Formula & Space group & experiment & Theory & Remark & Result \\
\hline
spinel magnesium indium sulfide & - & - & r²SCAN & - & hole mass in the heaviest direction 1.95 mₑ; holes' distance to the next band at their edge 0.00 eV; electrons' least distance to the next band, among the states near their edge 0.00 eV; holes' least distance to the next band, among the states near their edge 0.00 eV \\
Nb$_2$BN & Cmcm, orthorhombic & - & PBEsol & - & logarithmic mean energy of the phonons that couple 25.8 meV; London penetration depth without defects 49 nm; coherence length without defects 311 nm; spread of the superconducting gap over the Fermi surface 272 %; product of λ and the phonons' mean square energy 670 meV² \\
Cs2V4O11 & Pmm2 & - & r²SCAN & - & calculated band gap 2.59 eV \\
B4 magnesium sulfide & - & - & r²SCAN & - & largest coupling of a longitudinal thickness vibration 6.9 %; largest longitudinal piezoelectric strain coefficient 12.6 pC/N; largest longitudinal piezoelectric stress coefficient 0.62 C/m²; largest transverse coefficient e31,f of a clamped film 0.56 C/m²; largest longitudinal piezoelectric voltage coefficient 180.0 mV m/N; largest harvesting figure e31,f²/ε 4.9 GPa \\
Sn$_2$CuCoHf$_2$ & P$\bar{4}$2c, tetragonal & - & r²SCAN & - & volume 18.9 Å³ per atom \\
ordered MoTe$_{0.5}$S$_{1.5}$ & P3m1, trigonal & - & r2SCAN+D4 & - & density 5.81 g/cm³; energy above competing phases 56 meV/atom \\
Sn$_3$NiSr & I4mm, tetragonal & - & r²SCAN & - & phonon-limited resistivity at 300 K along the best direction in r2SCAN 19.78 μΩ cm; ratio of the highest to the lowest resistivity by direction in r2SCAN 1.31; phonon-limited resistivity at 77 K by Ziman's formula 4.20 μΩ cm; rise of the phonon-limited resistivity with temperature at 300 K in r2SCAN 0.35 % per K; Drude lifetime of the electrons at 300 K in r2SCAN 12.6 fs; plasma energy in r2SCAN 4.26 eV \\
SnInCo$_3$S$_2$ & R$\bar{3}$m, rhombohedral & - & r2SCAN+rVV10 & - & density 7.41 g/cm³; energy above competing phases 11 meV/atom; cohesive energy 4.25 eV/atom \\
orthorhombic TiY$_2$O$_5$ & - & - & r²SCAN & - & net magnetic moment 0.00 μB per atom \\
SnIn$_2$Ca & P4/mmm, tetragonal & - & r²SCAN & - & volume 26.1 Å³ per atom \\
TlSc$_2$C & P6$_3$/mmc, hexagonal & - & r²SCAN & - & calculated band gap 0.00 eV \\
HgPbCs$_2$Br$_6$ & Fm$\bar{3}$m, cubic & - & r2SCAN+rVV10, averaged at 300 K & - & mean hole mass 0.45 mₑ \\
zinc hypophosphite & Pmma, orthorhombic & - & r²SCAN & - & formation energy -1.21 eV per atom \\
Ba5(AsO4)3Cl & P63/m & - & r2SCAN, harmonic & - & ratio of the lowest phonon gap's upper edge to its lower (1 if there is no gap) by r2SCAN 1.51; top of the phonon spectrum by r2SCAN 854 cm⁻¹; lowest optical phonon at Γ (negative if imaginary) by r2SCAN 57 cm⁻¹; mean frequency of Ba's vibrations by r2SCAN 99 cm⁻¹; root-mean-square displacement of Ba along one axis at 298 K by r2SCAN 0.095 Å; root-mean-square displacement of Ba along one axis at 0 K by r2SCAN 0.0384 Å \\
HfSc$_2$Se$_4$ & Pm, monoclinic & - & r2SCAN+rVV10 & - & density 6.29 g/cm³; energy above competing phases 30 meV/atom; cohesive energy 5.48 eV/atom; states at Fermi level 0.30 per eV per atom \\
In$_6$Pd$_6$Pr & P6/mmm, hexagonal & - & r2SCAN+rVV10 & - & formation energy -0.61 eV per atom \\
Nd2PbC & P63/mmc & - & r²SCAN & 4f moments left out & net magnetic moment 0.00 μB per atom \\
nickel hydride & P6$_3$mc, hexagonal & - & r²SCAN & - & net magnetic moment 0.00 μB per atom \\
K$_2$Zr$_2$CBi$_2$ & I4/mmm, tetragonal & - & r²SCAN & - & formation energy -0.53 eV per atom \\
TiZr$_2$Sb$_3$ & R$\bar{3}$m, rhombohedral & - & r2SCAN+rVV10 & - & volume 23.8 Å³ per atom \\
spinel Sc$_2$CdSe$_4$ & - & - & HSE06 & - & calculated band gap 1.36 eV \\
PbCaSr & Pnma, orthorhombic & - & HSE06 & - & formation energy -0.60 eV per atom \\
RhMg$_2$B$_6$ & Pmma, orthorhombic & - & r²SCAN & - & formation energy -0.26 eV per atom \\
RbLiZn2Te3 & Ama2 & - & r²SCAN & - & volume 32.1 Å³ per atom \\
Pb$_3$Th & Pm$\bar{3}$m, cubic & volume = 28.61 Å³/atom (diffraction) & r2SCAN+rVV10 & - & volume 28.8 Å³ per atom \\
PaPb$_2$O$_4$Cl & P4/mmm, tetragonal & - & r²SCAN & - & net magnetic moment 0.00 μB per atom \\
Hg$_2$Sb$_2$Te$_3$ & R$\bar{3}$m, rhombohedral & - & r2SCAN+rVV10 & - & formation energy -0.07 eV per atom \\
chromium phosphide & Pnma, orthorhombic & density = 5.49 g/cm³ (X-ray) & r²SCAN & - & density 4.95 g/cm³; energy above competing phases -108 meV/atom; cohesive energy 4.01 eV/atom; states at Fermi level 0.21 per eV per atom \\
SnAg$_2$BaTe$_4$ & I222, orthorhombic & - & r2SCAN with spin-orbit coupling & - & band gap by r2SCAN with spin-orbit coupling 0.00 eV; topological band gap by r2SCAN 0.00 eV \\
Rh$_2$ThGe$_2$ & I4/mmm, tetragonal & - & PBEsol & - & phonon-limited resistivity at 300 K along the best direction 18.12 μΩ cm; ratio of the highest to the lowest resistivity by direction 2.19; phonon-limited resistivity at 77 K by Ziman's formula 4.72 μΩ cm; rise of the phonon-limited resistivity with temperature at 300 K 0.36 % per K; Drude lifetime of the electrons at 300 K 11.4 fs; plasma energy in PBEsol 3.89 eV \\
AuTi$_3$O & Pm$\bar{3}$m, cubic & - & r²SCAN & - & largest atomic moment 0.40 μB; size of the spin polarisation at Fermi level 57 % \\
TaBaTe$_3$ & P6$_3$/mmc, hexagonal & - & r2SCAN+rVV10 & - & field gradient Vzz at Ta -25.13 10²¹ V/m²; asymmetry η of the gradient at Ta 0.00; frequency of ¹⁸¹Ta's highest NQR line 412.8 MHz; quadrupole coupling of ¹⁸¹Ta 1926.4 MHz \\